First-principles data

Co2 Hf1 Si2 [I4/mmm], +0.8% strain applied along the [001] axis by DFT (PBEsol) → volume 13.0 Å3/atom
CdHgS2 [Cm], +0.5% uniaxial strain along [100] by PET-MAD-S 1.6 (machine-learned potential) → volume 25.8 Å3/atom
wurtzite indium arsenide [P6_3mc], +0.5% isotropic strain within the (11-20) plane by DFT-LDA → volume 27.8 Å3/atom; vs observed: unstrained InAs (F-43m): volume = 27.79 Å³/atom (diffraction)
V2O5 (vanadium pentoxide) [I4/mmm] by DFT (PBEsol) → volume 15.1 Å3/atom; vs observed: V2O5 (Pmmn): volume = 12.91 Å³/atom (diffraction)